Computed values

Calculations on CoAg₂Cu₂ (space group I4/mmm, #139) with DFT-HSE06 yield a computed VBM–CBM gap of 0.00 eV.

Calculations on RbKCu₄Cl₄I₂ (space group Pm, #6) ((100) biaxial strain, ε = +3%) with DFT-r2SCAN yield a me* of 0.40 m_0.

Calculations on Mn₃Fe₂Pd (space group P3m1, #156) with PET-OMat-S (machine-learned potential) (remark: not the ground state) yield a modulus of rigidity (Hill average) of 97.37 GPa, an E_VRH of 234.6 GPa, a single-crystal elastic constant C11 of 296.7 GPa, a single-crystal elastic constant C12 of 77.95 GPa, a single-crystal elastic constant C13 of 31.41 GPa and a single-crystal elastic constant C33 of 316.4 GPa.

Calculations on HoSCl (space group Pmmn) with HSE06+D3(BJ) yield a largest on-site spin moment of 3.950 μB.

With MS1, we obtain for CrPd₂ (space group Fmmm, #69) a net spin moment of 0.00 μB per atom.

Calculations on Li₃PO₄ (space group P-43m, #215) with DFT-r2SCAN yield a median of the energy distribution of optical transitions of 13.97 eV.

Calculations on MgZnS₂ (space group P3m1, #156) with DFT-PBEsol yield a me* of 0.20 m_0.

With DFT-PBEsol, we obtain for Mn₂Ga₃ (space group P4/m, #83) (magnetic ordering: ferromagnetic) a unit-cell parameter a of 6.029 Å, a unit-cell parameter c of 3.702 Å, a mass per unit volume of 7.873 g/cm³ and an average distance from each atom to its closest neighbor of 2.576 Å.

Calculations on NbCu₂ (space group Fd-3m, #227) with DFT-r2SCAN yield a bulk elastic modulus of 177 GPa.

With DFT-r2SCAN, we obtain for Mo₂AlN (space group P6₃/mmc, #194) a near-Fermi-level density of states (DOS, window half-width ≈ 0.2 eV) of 0.657 states/eV per atom.

Calculations on Ca₃Ga₄Si₂ (space group C2/m, #12) with PET-MAD-S 1.6 (machine-learned potential) yield a modulus of rigidity (Hill average) of 43.61 GPa, an E_VRH of 105.0 GPa, a Poisson's ratio (Voigt–Reuss–Hill average) of 0.204, a polycrystalline longitudinal elastic wave velocity vl of 5.516 km s⁻¹, a polycrystalline transverse sound velocity of 3.365 km s⁻¹ and a Debye temperature from elastic constants of 396.0 K.

With DFT-HSE06, we obtain for Co2Ni3Pt5Cu6 (space group P1) (P1 order with 59% unlike pairs) a net spin moment of 0.53 μB per atom.

Calculations on USbSe (space group P4/nmm, #129) with MACE-MPA-0 (machine-learned potential) yield an E_f of -0.79 eV/atom.

With PBEsol+DMFT, we obtain for Ti₂Ag₃ (space group I4/mmm, #139) a largest local d moment surviving at long times in the paramagnet of 0.663 μB, a largest instantaneous d-electron local moment of 1.792 μB and an effective mass enhancement of 1.631.

Calculations on CrTe2 (space group C2/m) (spins parallel) with WC yield a near-Fermi-level density of states (DOS, window half-width ≈ 0.4 eV) of 0.499 states/eV per atom, a spin polarization near EF of 47.89 % and a largest on-site spin moment of 2.644 μB.

With r2SCAN+D3(BJ), we obtain for C₂H₆Zn (space group P2₁/c, #14) (same cell size and shape as C₂H₆Hg) (remark: doubtful) a mh* (harmonic average over directions) of 3.126 m_0.

Calculations on Ag₄CdHgSn₂S₄Se₄ (space group P1, #1) (P = 1 GPa) with DFT-HSE06 yield a longest Sn–X distance (X = first-shell neighbor) of 2.539 Å and a volume change of -1.896 %.

Calculations on La₃RuIn (space group Fmmm, #69) with DFT-r2SCAN yield an E_f of -0.45 eV/atom.

With evGW@r2SCAN, we obtain for ScGa2Al4P7 (space group Imm2) a computed VBM–CBM gap of 2.17 eV.

Calculations on Cs2BaZn2Se4 (space group C2/m) with DFT-r2SCAN yield a Debye temperature from elastic constants of 166.7 K.

Calculations on Mg3Ag4Al (space group I4/mmm) (on the lattice of Mg3Pd4Al) with DFT-r2SCAN yield an average distance from each atom to its closest neighbor of 2.691 Å and a ⟨dNN⟩ (Ag site, 14-fold coordination) of 2.886 Å.

With DFT-PBEsol, we obtain for BaSrO₂ (space group P-6m2, #187) (-2% [11-20] uniaxial strain) a strain energy of 2.447 meV per atom and a tension-positive uniaxial stress of -2.076 GPa.

Calculations on CuAg₃Mo₂Te₈ (space group F222, #22) ((010) biaxial strain, ε = +2%) with rev-vdW-DF2 yield a cell volume per atom of 31.4 Å3/atom.

Calculations on Mn₃Pt (space group P-4m2, #115) with MS-B86bl yield a near-Fermi-level density of states (DOS, window half-width ≈ 0.4 eV) of 0.732 states/eV per atom and a largest on-site spin moment of 3.290 μB. As measured, Mn3Pt (Pm-3m) has an ordered moment of 3 μB (for Mn, 77 K, neutron powder diffraction).

Calculations on Fe₄C₂AsSe (space group P-6m2, #187) with DFT-PBEsol yield a near-Fermi-level density of states (DOS, window half-width ≈ 0.2 eV) of 0.860 states/eV per atom, a spin polarization near EF of -29.51 % and a largest on-site spin moment of 0.982 μB.

With PBEsol+DMFT, we obtain for V₂TiZr₂N₅ (space group R3m, #160) (-1.5% [0001] uniaxial strain) a largest local d moment surviving at long times in the paramagnet of 1.543 μB, a largest instantaneous d-electron local moment of 2.225 μB and an effective mass enhancement of 3.220.

With SevenNet-l3i5 (machine-learned potential), we obtain for Co₃PtNi₂ (space group P3m1, #156) a bulk elastic modulus of 140 GPa.

Calculations on Hf5ZrS2 (space group C2) with DFT-r2SCAN yield a cell volume per atom of 20.8 Å3/atom.

With SOGGA, we obtain for MnFe₆Ge₆ (space group Immm, #71) a near-Fermi-level density of states (DOS, window half-width ≈ 0.4 eV) of 0.777 states/eV per atom, a spin polarization near EF of -40.18 % and a largest on-site spin moment of 3.666 μB.

With DFT-r2SCAN, we obtain for Pb4CdS4Te (space group I4/m) (+1% uniaxial strain along [100]) a strain energy of 0.523 meV per atom and a tension-positive uniaxial stress of 0.666 GPa.

With DFT-PBEsol, we obtain for NaScS₂ (space group R-3m, #166) (-1.5% [11-20] uniaxial strain) (remark: without LO-TO splitting) a highest optical phonon frequency at Γ of 345 cm-1.

With N12, we obtain for CrAs₂ (space group Pnn2, #34) (P = 5 GPa) a largest on-site spin moment of 1.712 μB.